Calculated properties

Compound; Space group; Case; Method; Remark; Result; experimental value
Ga₂Al₅BAs₈; Fmm2, orthorhombic; -; HSEsol; -; "computed widest gap near the Fermi level 1.780 eV; computed gap between filled and empty levels 1.780 eV"; -
K2CoF2Br2; C2/m; -; r²SCAN0; -; "computed widest gap near the Fermi level 6.155 eV; computed gap between filled and empty levels 6.155 eV; largest spin moment on one atom 2.764 μB"; -
monoclinic InTaO₄; -; platinum on the indium site (PtIn), 25% Pt-doped; HSE06; -; "computed widest gap near the Fermi level 1.521 eV; computed gap between filled and empty levels 1.521 eV; net spin moment of the cell 1 μB; largest spin moment on one atom 0.597 μB"; -
ordered Cd₁.₅Zn₀.₅SnO₄; Imm2, orthorhombic; antimony on the tin site (SbSn), substituted fraction x = 1/4; HSE06; -; "computed widest gap near the Fermi level 1.609 eV; computed gap between filled and empty levels 0.000 eV"; -
Rb₃BiF₆; R3, rhombohedral; neutral missing rubidium atom (VRb) (site 2 of 3), calculated in a cell of 30 atoms; r²SCAN+rVV10; -; "computed widest gap near the Fermi level 4.620 eV; computed gap between filled and empty levels 0.532 eV"; -
Zr2S3Se; C2/m; -; DSH; -; "computed widest gap near the Fermi level 1.639 eV; computed gap between filled and empty levels 1.639 eV"; -
GaB₄P₅; Imm2, orthorhombic; germanium on the boron site (GeB) (site 1 of 2), substituted fraction x = 1/12; r2SCAN; -; "computed widest gap near the Fermi level 0.455 eV; computed gap between filled and empty levels 0.000 eV"; -
FrKAg₂Te₂; P3̄m1, trigonal; -; HSE06; -; "computed widest gap near the Fermi level 1.247 eV; computed gap between filled and empty levels 1.247 eV"; -
YMoN3; Ama2; -; r²SCAN+rVV10; -; "computed widest gap near the Fermi level 1.282 eV; computed gap between filled and empty levels 1.282 eV"; -
alpha-V₂O₅; -; antimony on the vanadium site (Sb_V), substituted fraction x = 1/8; HISS; -; "computed widest gap near the Fermi level 3.846 eV; computed gap between filled and empty levels 3.846 eV"; undoped V2O5 (layered bulk V2O5, Pmmn): optical gap 2.35 eV (optical measurement from earlier literature)
CaMgGe; P4/nmm, tetragonal; antimony on the germanium site (SbGe), substituted fraction x = 1/8; HSEsol; -; "computed widest gap near the Fermi level 0.594 eV; computed gap between filled and empty levels 0.000 eV"; -
cubic double perovskite Sr₂AlTaO₆; -; -; TASK; -; "computed widest gap near the Fermi level 4.724 eV; computed gap between filled and empty levels 4.724 eV"; -
wurtzite ZnSe; P6₃mc, hexagonal; tellurium on the selenium site (TeSe), substituted fraction x = 1/18; DD-r²SCANH; -; "computed widest gap near the Fermi level 2.801 eV; computed gap between filled and empty levels 2.801 eV"; undoped ZnSe (wurtzite, P63mc): band gap 2.83 eV
spinel GeCu₂O₄; I4₁/amd, tetragonal; -; HISS; not the ground state; "computed widest gap near the Fermi level 4.114 eV; computed gap between filled and empty levels 4.114 eV; largest spin moment on one atom 0.789 μB"; ordered moment 0.89 μB (for Cu, roughly, at 2 K, by neutron diffraction, on a powder)
Gd₃YO₆; R3̄, rhombohedral; aluminum on the yttrium site (AlY) (site 2 of 2), substituted fraction x = 1/4; PBEsol; -; "computed widest gap near the Fermi level 3.035 eV; computed gap between filled and empty levels 3.035 eV"; -
I; Cmcm; neutral I vacancy (site 2 of 2), 32-atom cell; HSE06+D3(BJ); doubtful: the k-mesh, or the interpolation on it, may be too coarse; computed widest gap near the Fermi level 1.882 eV; undoped I (phase not stated): band gap 1.3 eV (approximate)
AuGaSe₂; P4₂/m, tetragonal; neutral gold on the selenium site (AuSe), calculated in a cell of 32 atoms; PBEsol+D3(BJ); doubtful: the moment doesn't fit the electron count, so bands are partly filled on this k-mesh; "computed widest gap near the Fermi level 1.401 eV; computed gap between filled and empty levels 0.000 eV"; -
9R-BaSiO₃; -; -; mBEEF; -; "computed widest gap near the Fermi level 4.314 eV; computed gap between filled and empty levels 4.314 eV"; -
Al8PAs6Sb; Pmm2; Se substituting for Sb, 1 in 4; LDA; -; "computed widest gap near the Fermi level 1.089 eV; computed gap between filled and empty levels 0.000 eV"; -
Pb₅CdSe₃Te₃; P1, triclinic; -; LDA; -; "computed widest gap near the Fermi level 0.557 eV; computed gap between filled and empty levels 0.557 eV"; -
Pb6S2Se3Te; C2/m; -; HSE06; -; "computed widest gap near the Fermi level 0.742 eV; computed gap between filled and empty levels 0.742 eV"; -
Ba₃SrNb₂O₉; P3̄m1, trigonal; magnesium on the niobium site (MgNb), substituted fraction x = 1/4; PBE0; doubtful; "computed widest gap near the Fermi level 2.292 eV; computed gap between filled and empty levels 2.292 eV"; -
CoAsO₄; Pnc2, orthorhombic; -; DD-PBE0; -; "computed widest gap near the Fermi level 2.556 eV; computed gap between filled and empty levels 2.556 eV"; -
ZnTa2N4; Fd-3m; -; PBE0; -; "computed widest gap near the Fermi level 1.776 eV; computed gap between filled and empty levels 1.776 eV"; -